Simulation summary

According to DFT-PBEsol, a (110)-oriented cubic TiC surface (15.3 Å film) has a computed band gap of 0.0 eV.
According to HSE06@PBE, Al_Ga[0] (site 1 of 3) in ordered Ga₁.₅Al₀.₅O₃ in Cm (30-atom cell) has a computed widest gap near the Fermi level of 4.583 eV and a computed gap between filled and empty levels of 4.583 eV. Experiment gives Ga1.5Al0.5O3 (alloy, monoclinic beta, C2/m) a band gap of 5.15 eV (film, XPS energy loss onset).
According to DFT-PBE, V_Hf[0] in Hf₂Ta₃C₅ in Immm (30-atom cell) has a density of states within about 0.4 eV of the Fermi level of 0.247 states/eV per atom.
According to WC, a (112̄0)-oriented ordered Mg₀.₅Cd₀.₅S₀.₅Se₀.₅ surface in R3m (4.2 Å film) (remark: doubtful: it includes the strain energy of another functional's geometry) has a surface energy of 0.4 J/m2.